Calculated properties

[PBE0@PBE] MgAg6Cl8 (#225), +1.6% (110) biaxial strain, out-of-plane dimension fixed: computed band gap = 3.38 eV
[HSE06@PBE] magnesium silicon diphosphide (MgSiP2) (#33): computed band gap = 2.54 eV; vs measured: MgSiP2 (chalcopyrite, I-42d): band gap 2.34 eV (UV-vis-NIR transmittance)